Calculated properties

| Compound | Space group | System | Functional | V/N [Å^3/atom] | lab value |
|---|---|---|---|---|---|
| Nb2GaC MAX phase | P63/mmc | +1.6% uniaxial strain along [11-20] | HSE06 | 14.4 | - |
| hexagonal YMg5 | #191 | - | MACE-MPA-0 (machine-learned potential) | 25.4 | - |
| cubic magnesium hexafluorozirconate | - | - | MACE-MPA-0 (machine-learned potential) | 16.6 | - |
| rhombohedral WIn6O12 | #148 | +1.2% [0001] uniaxial strain | r2SCAN | 12.4 | unstrained WIn6O12 (R-3): volume = 12.19 Å³/atom (diffraction) |